First-principles data

Crystal & Space group & Functional & Remark & Theoretical band-gap energy [eV] & expt. \\
\hline
Ni$_5$PdSe$_{12}$ & C2/m & HSE06 & - & 0.00 & - \\
LiNiPt2 & Cmmm & r²SCAN & - & 0.00 & - \\
Cs$_2$Li$_4$SbAs & Pmm2 & r2SCAN+rVV10 & - & 1.06 & - \\
LaYBiTe & R3m & r2SCAN+rVV10 & - & 0.00 & - \\
Rb$_3$CdZn$_2$F$_9$ & P$\bar{3}$m1 & HSE06 & - & 5.88 & - \\
Rb2Zn3S4 & Ibam & HSE06 & - & 3.83 & - \\
EuPb2P2 & R-3m & HSE06 & - & 0.00 & - \\
MgPd3Sb & P2/m & r²SCAN & - & 0.00 & - \\
C$_3$H$_5$BrCuN$_3$S & P2$_1$/c & HSE06 & - & 3.64 & - \\
perovskite ZnGeO$_3$ & Pnma & HSE06 & - & 3.97 & - \\
PbH3SBr3 & Cm & r2SCAN+rVV10 & - & 3.09 & - \\
NiCrN$_2$ & I$\bar{4}$2d & r²SCAN & - & 0.00 & - \\
La$_2$YScSe$_6$ & P2$_1$/c & HSE06 & - & 2.49 & - \\
CaNb$_2$O$_3$(PO$_4$)$_2$ & C2/c & GW (G0W0@r2SCAN) & - & 4.82 & - \\
AuSnPSe$_3$ & P$\bar{1}$ & HSE06 & - & 1.10 & - \\
AgAsF6 & R-3 & HSE06 & - & 4.49 & - \\
Na$_6$NiF$_8$ & Fm$\bar{3}$m & HSE06 & - & 6.52 & - \\
Pd$_5$Au$_2$Sn & I4/mmm & r²SCAN & - & 0.00 & - \\
C14H14N2O2S2 & P-1 & HSE06 & - & 3.95 & - \\
LiBi$_2$IrO$_6$ & P2$_1$/c & HSE06 & - & 1.32 & - \\
Zr$_2$CuAl$_3$ & Cm & r²SCAN & - & 0.00 & - \\
TlCrMoF$_6$ & C2/c & HSE06 & - & 3.81 & - \\
Bi$_2$FeIrO$_8$ & Cmmm & HSE06 & - & 0.00 & - \\
C$_{17}$H$_{19}$NO$_3$ & P2$_1$ & HSE06 & - & 3.11 & - \\
FrAmSe$_2$ & R$\bar{3}$m & HSE06 & - & 1.04 & - \\
La$_3$IrIn & Cm & r²SCAN & - & 0.00 & - \\
Tl$_2$PrNdS$_4$ & P2/m & HSE06 & 4f levels left out & 2.13 & - \\
K$_4$CaBr$_6$ & R$\bar{3}$c & HSE06 & - & 5.58 & - \\
Tl$_2$ReBr$_6$ & Fm$\bar{3}$m & HSE06 & - & 2.43 & - \\
RbSmGeSe$_4$ & P2$_1$2$_1$2$_1$ & HSE06 & 4f levels left out & 2.54 & band gap 2.2 eV \\
(H$_3$O)$_2$ZrF$_6$ & C2/c & HSE06 & - & 8.68 & - \\
half-Heusler ZrNiPb & - & HSE06 & - & 0.41 & - \\